Crystal & Symmetry & Case & Method & Result & experiment \\
\hline
In2BiSbS6 & Pmn21 & - & r2SCAN & volumetric mass density 5.080 g/cm³; mean nearest-neighbour (NN) spacing 2.573 Å; lattice parameter along the a axis 3.892 Å; b-axis lattice constant 9.383 Å; c lattice constant 13.48 Å; mean interatomic distance between antimony and its 3 nearest neighbouring atoms 2.561 Å & - \\
ceria (ceric oxide) & - & -1% biaxial strain in the (001) plane & r2SCAN & volumetric mass density 7.221 g/cm³; mean nearest-neighbour (NN) spacing 2.343 Å; shortest O–X distance (X in the first shell) 2.343 Å; distance from O to its farthest first-shell neighbor 2.343 Å; strain perpendicular to the (001) plane 0.603 % & unstrained CeO2 (Fm-3m): density = 7132 kg/m³ (296 K) \\
monoclinic AgBa2Br5 & #15 & - & r2SCAN & volumetric mass density 4.904 g/cm³; mean nearest-neighbour (NN) spacing 3.004 Å; lattice parameter along the a axis 17.26 Å; b-axis lattice constant 7.400 Å; c lattice constant 8.346 Å; conventional-cell β 96.53 degrees & - \\
tetragonal Ga2S6Sr3 & #139 & - & r2SCAN & volumetric mass density 3.753 g/cm³; mean nearest-neighbour (NN) spacing 2.516 Å; lattice parameter along the a axis 4.673 Å; c lattice constant 24.10 Å; average distance from the S site to its first coordination shell 2.390 Å & - \\
rhombohedral lutetium orthoaluminate & #161 & - & r2SCAN & volumetric mass density 8.295 g/cm³; mean nearest-neighbour (NN) spacing 1.937 Å; lattice parameter along the a axis 5.215 Å; c lattice constant 12.75 Å; avg. NN distance at the Lu site (6 neighbors) 2.293 Å & LuAlO3 (perovskite, Pnma): density = 8.3 g/cm³ (single crystal, Ce-activated) \\
Zr2Sn & P63/mmc & - & r2SCAN & volumetric mass density 7.548 g/cm³; mean nearest-neighbour (NN) spacing 2.944 Å; lattice parameter along the a axis 5.061 Å; c lattice constant 5.974 Å; average distance from the Zr site to its first coordination shell 3.191 Å & - \\
orthorhombic N4TaTiZr2 & #25 & - & r2SCAN & volumetric mass density 8.804 g/cm³; mean nearest-neighbour (NN) spacing 2.201 Å; lattice parameter along the a axis 3.066 Å; b-axis lattice constant 5.414 Å; c lattice constant 5.310 Å; avg. NN distance at the Ta site (6 neighbors) 2.186 Å & - \\
tetragonal Co2EuP2 & #139 & - & PBEsol & volumetric mass density 7.872 g/cm³; mean nearest-neighbour (NN) spacing 2.368 Å; lattice parameter along the a axis 3.805 Å; c lattice constant 9.666 Å; avg. NN distance at the Eu site (20 neighbors) 3.158 Å & a = 3.765, c = 11.348 Å (tetragonal ThCr2Si2-type, 300 K, diffraction) \\
orthorhombic Al2Mo & #59 & - & r2SCAN & volumetric mass density 5.414 g/cm³; mean nearest-neighbour (NN) spacing 2.693 Å; lattice parameter along the a axis 3.293 Å; b-axis lattice constant 3.296 Å; c lattice constant 8.474 Å; avg. NN distance at the Mo site (12 neighbors) 2.826 Å & - \\
MgGeO3 & Pmma & - & rev-vdW-DF2 & volumetric mass density 4.198 g/cm³; mean nearest-neighbour (NN) spacing 1.812 Å; lattice parameter along the a axis 8.062 Å; b-axis lattice constant 3.012 Å; c lattice constant 4.722 Å; minimum distance from Mg to any other atom 1.989 Å & MgGeO3 (ilmenite, R-3): density = 4.97 g/cm³ \\
orthorhombic PtZnZr & #63 & - & r2SCAN & volumetric mass density 11.20 g/cm³; mean nearest-neighbour (NN) spacing 2.708 Å; lattice parameter along the a axis 4.316 Å; c lattice constant 5.288 Å; avg. NN distance at the Zr site (15 neighbors) 3.107 Å & - \\
RbNbO3 & P4mm & - & r2SCAN & volumetric mass density 4.637 g/cm³; mean nearest-neighbour (NN) spacing 2.083 Å; lattice parameter along the a axis 3.837 Å; c lattice constant 5.506 Å; avg. NN distance at the Rb site (12 neighbors) 3.213 Å & - \\
tetragonal ordered In0.5Ga0.25Al0.25P & #115 & - & r2SCAN & volumetric mass density 4.084 g/cm³; mean nearest-neighbour (NN) spacing 2.424 Å; lattice parameter along the a axis 4.008 Å; c lattice constant 11.39 Å; avg. NN distance at the P site (4 neighbors) 2.461 Å & - \\
orthorhombic tantalum(IV) carbide & #63 & - & PBEsol & volumetric mass density 13.40 g/cm³; mean nearest-neighbour (NN) spacing 2.179 Å; lattice parameter along the a axis 3.097 Å; b-axis lattice constant 10.08 Å; c lattice constant 3.064 Å; avg. NN distance at the C site (2 neighbors) 2.179 Å & TaC (cubic, Fm-3m): density = 14.5 g/cm³ (293 K) \\
orthorhombic PbSi9 & #44 & - & PBEsol & volumetric mass density 3.550 g/cm³; mean nearest-neighbour (NN) spacing 2.375 Å; lattice parameter along the a axis 3.917 Å; b-axis lattice constant 19.68 Å; c lattice constant 5.583 Å; avg. NN distance at the Pb site (4 neighbors) 2.614 Å & - \\
monoclinic HfS6Ti2 & #12 & - & r2SCAN+D3(BJ) & volumetric mass density 4.256 g/cm³; mean nearest-neighbour (NN) spacing 2.428 Å; lattice parameter along the a axis 13.01 Å; b-axis lattice constant 3.490 Å; c lattice constant 8.348 Å; conventional-cell β 106.2 degrees & - \\
double perovskite Ba2NbO6Sc & - & - & r2SCAN & volumetric mass density 6.042 g/cm³; mean nearest-neighbour (NN) spacing 2.195 Å; lattice parameter along the a axis 8.238 Å; avg. NN distance at the Ba site (5 neighbors) 2.913 Å & a = 8.234 Å (X-ray powder diffraction) \\
cubic stannic sulfide & #227 & -1.2% uniaxial strain along [001] & HSE06 & volumetric mass density 4.307 g/cm³; mean nearest-neighbour (NN) spacing 2.554 Å; shortest Sn–X distance (X in the first shell) 2.554 Å; distance from Sn to its farthest first-shell neighbor 2.570 Å; average transverse strain 0.387 % & unstrained SnS2 (hexagonal, P-3m1): density = 4.5 g/cm³ \\
tetragonal Ag2Si2Y & #139 & - & r2SCAN & volumetric mass density 6.519 g/cm³; mean nearest-neighbour (NN) spacing 2.574 Å; lattice parameter along the a axis 4.138 Å; c lattice constant 10.73 Å; avg. NN distance at the Ag site (4 neighbors) 2.580 Å & - \\
Mo2InC & P-6m2 & - & r2SCAN & volumetric mass density 9.199 g/cm³; mean nearest-neighbour (NN) spacing 2.374 Å; lattice parameter along the a axis 2.971 Å; c lattice constant 7.527 Å; avg. NN distance at the In site (12 neighbors) 2.970 Å & - \\
SbScS2Te & Cm & - & r2SCAN+D3(BJ) & volumetric mass density 4.602 g/cm³; mean nearest-neighbour (NN) spacing 2.616 Å; lattice parameter along the a axis 18.98 Å; b-axis lattice constant 3.864 Å; c lattice constant 7.083 Å; conventional-cell β 95.03 degrees & - \\
rhombohedral CdPb3Se2Te2 & #160 & - & r2SCAN & volumetric mass density 6.074 g/cm³; mean nearest-neighbour (NN) spacing 2.893 Å; lattice parameter along the a axis 4.382 Å; c lattice constant 56.57 Å; avg. NN distance at the Pb site (4 neighbors) 3.104 Å & - \\
Na4BrCl3 & Pm-3m & - & r2SCAN & volumetric mass density 2.517 g/cm³; mean nearest-neighbour (NN) spacing 2.842 Å; lattice parameter along the a axis 5.683 Å; mean interatomic distance between bromine and its 6 nearest neighbouring atoms 2.842 Å; mean interatomic distance between chlorine and its 6 nearest neighbouring atoms 2.842 Å & - \\
ScAsS3Se & P1 & - & r2SCAN & volumetric mass density 3.250 g/cm³; mean nearest-neighbour (NN) spacing 2.248 Å; lattice parameter along the a axis 5.452 Å; b-axis lattice constant 5.598 Å; c lattice constant 6.226 Å; avg. NN distance at the Sc site (4 neighbors) 2.607 Å & - \\
rhombohedral Pb3S3SeSn & #160 & - & PBEsol & volumetric mass density 7.353 g/cm³; mean nearest-neighbour (NN) spacing 2.937 Å; lattice parameter along the a axis 4.181 Å; c lattice constant 40.97 Å; avg. NN distance at the Sn site (6 neighbors) 2.892 Å & - \\
Cu4SnPbS6 & Cm & - & r2SCAN & volumetric mass density 5.190 g/cm³; mean nearest-neighbour (NN) spacing 2.318 Å; lattice parameter along the a axis 6.665 Å; b-axis lattice constant 11.72 Å; c lattice constant 6.651 Å; conventional-cell β 107.9 degrees & - \\
triclinic Br5ClGeRbSc & #1 & - & r2SCAN & volumetric mass density 3.300 g/cm³; mean nearest-neighbour (NN) spacing 2.693 Å; lattice parameter along the a axis 6.984 Å; b-axis lattice constant 6.992 Å; c lattice constant 7.523 Å; mean interatomic distance between chlorine and its 2 nearest neighbouring atoms 2.595 Å & - \\
monoclinic SeSr6Te5 & #12 & - & PBEsol & volumetric mass density 4.917 g/cm³; mean nearest-neighbour (NN) spacing 3.216 Å; lattice parameter along the a axis 8.013 Å; b-axis lattice constant 13.87 Å; c lattice constant 8.008 Å; conventional-cell β 109.5 degrees & - \\
tetragonal ordered AgI0.25Cl0.25Br0.5 & #82 & - & PBEsol & volumetric mass density 5.373 g/cm³; mean nearest-neighbour (NN) spacing 2.617 Å; lattice parameter along the a axis 6.168 Å; c lattice constant 12.24 Å; avg. NN distance at the Ag site (4 neighbors) 2.666 Å & - \\
hexagonal GeMoNi & #187 & - & PBEsol & volumetric mass density 9.509 g/cm³; mean nearest-neighbour (NN) spacing 2.477 Å; lattice parameter along the a axis 4.074 Å; c lattice constant 2.761 Å; avg. NN distance at the Ge site (11 neighbors) 2.631 Å & - \\
tetragonal CaCo2SiSn & #107 & - & r2SCAN & volumetric mass density 5.908 g/cm³; mean nearest-neighbour (NN) spacing 2.456 Å; lattice parameter along the a axis 3.994 Å; c lattice constant 10.74 Å; avg. NN distance at the Sn site (4 neighbors) 2.494 Å & - \\
orthorhombic AlIn4N3Sb2 & #44 & - & r2SCAN & volumetric mass density 6.095 g/cm³; mean nearest-neighbour (NN) spacing 2.351 Å; lattice parameter along the a axis 3.334 Å; b-axis lattice constant 3.469 Å; c lattice constant 36.35 Å; avg. NN distance at the N site (4 neighbors) 2.118 Å & - \\